{"compound": "GeSiO4", "space_group": "I-4", "method": "mBJ", "effective mass of electrons [m_0]": 0.72}
{"compound": "ScAlN2", "space_group": "P4/mmm", "system": "-1% uniaxial strain along [110]", "method": "PBEsol", "hole eff. mass (directional harmonic avg.) [m_0]": 0.264, "G_VRH [GPa]": 180.9, "E_VRH [GPa]": 430.5, "E_strained − E_unstrained [meV per atom]": 1.224, "uniaxial stress σ (positive in tension) [GPa]": -3.868}
{"compound": "BeZnS2", "space_group": "P-4m2", "method": "PBEsol", "elastic tensor component C13 [GPa]": 68.10, "elastic tensor component C33 [GPa]": 133.9, "elastic tensor component C44 [GPa]": 61.05, "Voigt-Reuss-Hill Poisson ratio ν_VRH": 0.275, "v_L (polycrystal) [km/s]": 6.577, "isotropic aggregate V_S [km/s]": 3.662}
{"compound": "AlB2-type HfB2", "space_group": "P6/mmm", "method": "PBEsol", "a [Å]": 3.127, "c-axis lattice parameter [Å]": 3.448, "crystallographic density D_x [g cm⁻³]": 11.38, "mean distance to the closest neighbouring atom [Å]": 2.036, "d_min(B–first shell) [Å]": 1.805, "first-shell B bond distance (max.) [Å]": 1.805, "measured": "a = 3.141 Å (hexagonal), density 11.2 g/cm³ (hexagonal, theoretical density)"}
{"compound": "KSe3Br", "space_group": "R3m", "method": "PBEsol+D3(BJ)", "remark": "doubtful", "hole eff. mass (directional harmonic avg.) [m_0]": 1.902}
{"compound": "Y2InN3", "space_group": "P-3m1", "method": "PBEsol", "lowest optical-branch frequency at the BZ center (negative for an imaginary mode) [cm-1]": 94.95, "average electronic part of the relative permittivity": 9.130, "orientationally averaged refractive index in the long-wavelength limit": 3.022}
{"compound": "fcc Pd", "system": "+2.25% biaxial strain in the (001) plane, other dimensions held", "method": "r²SCAN", "product of resistivity and electron mean free path in the ab plane [10⁻¹⁶ Ω m²]": 4.584, "ρλ product along [001] [10⁻¹⁶ Ω m²]": 4.676, "E_strained − E_unstrained [meV per atom]": 16.64, "mean in-plane stress σ_∥ (positive = tensile) [GPa]": 7.405}
{"compound": "TaHfWC3", "space_group": "I4mm", "system": "on the lattice of TaNbWC3", "method": "r²SCAN", "mean density of states in a window of roughly ±0.2 eV centred on E_F [states/eV per atom]": 0.298}
{"compound": "wurtzite AlN", "space_group": "P6_3mc", "system": "+4.5% biaxial strain in the (0001) plane", "method": "PBEsol", "v_L (polycrystal) [km/s]": 9.780, "isotropic aggregate V_S [km/s]": 5.894, "Debye temperature from elastic constants [K]": 870.5, "measured": "unstrained AlN (hexagonal, P63mc): Debye temperature 950 K (from elastic constants, from polycrystalline elastic constants); unstrained AlN (wurtzite, P63mc): longitudinal speed of sound 10127 m/s, transverse speed of sound 6333 m/s, or 6.333 km/s"}
{"compound": "ScInAl2N4", "space_group": "P4mm", "method": "MACE-MPA-0+D3(BJ) (machine-learned potential)", "lowest optical-branch frequency at the BZ center (negative for an imaginary mode) [cm-1]": -143.3}
{"compound": "ScAg2Al", "space_group": "Fm-3m", "method": "PET-OMAD-S (machine-learned potential)", "remark": "without LO-TO splitting", "highest optical phonon frequency at Γ [cm-1]": 236}
{"compound": "Ga2AlP2Sb", "space_group": "Cm", "method": "PBEsol", "G_VRH [GPa]": 42.06, "E_VRH [GPa]": 105.7, "Voigt-Reuss-Hill Poisson ratio ν_VRH": 0.256, "estimated Vickers hardness (empirical correlation) [GPa]": 6.352, "v_L (polycrystal) [km/s]": 5.486}
{"compound": "SrGa2", "space_group": "P6/mmm", "method": "PBE+rVV10L", "enthalpy of formation [eV atom⁻¹]": -0.50}
{"compound": "zinc-blende ZnS", "space_group": "F-43m", "method": "PET-MAD-S 1.6 (machine-learned potential)", "direction-averaged lattice contribution to the thermal conductivity at 300 K [W m⁻¹ K⁻¹]": 46.85, "average lattice thermal conductivity of the isotopically pure crystal at 300 K [W m⁻¹ K⁻¹]": 54.48, "measured": "thermal conductivity 27 W/(m K) (300 K)"}
{"compound": "PbSb2O6", "space_group": "P-31m", "method": "PBEsol", "enthalpy of formation [eV atom⁻¹]": -1.52}
{"compound": "B2 ScMg", "space_group": "Pm-3m", "method": "LDA", "mean density of states in a window of roughly ±0.2 eV centred on E_F [states/eV per atom]": 1.233, "mean Fermi velocity ⟨v_F⟩ [10⁵ m/s]": 2.953, "direction-averaged ω_p [eV]": 4.258, "orientation-averaged ρλ product [10⁻¹⁶ Ω m²]": 9.779}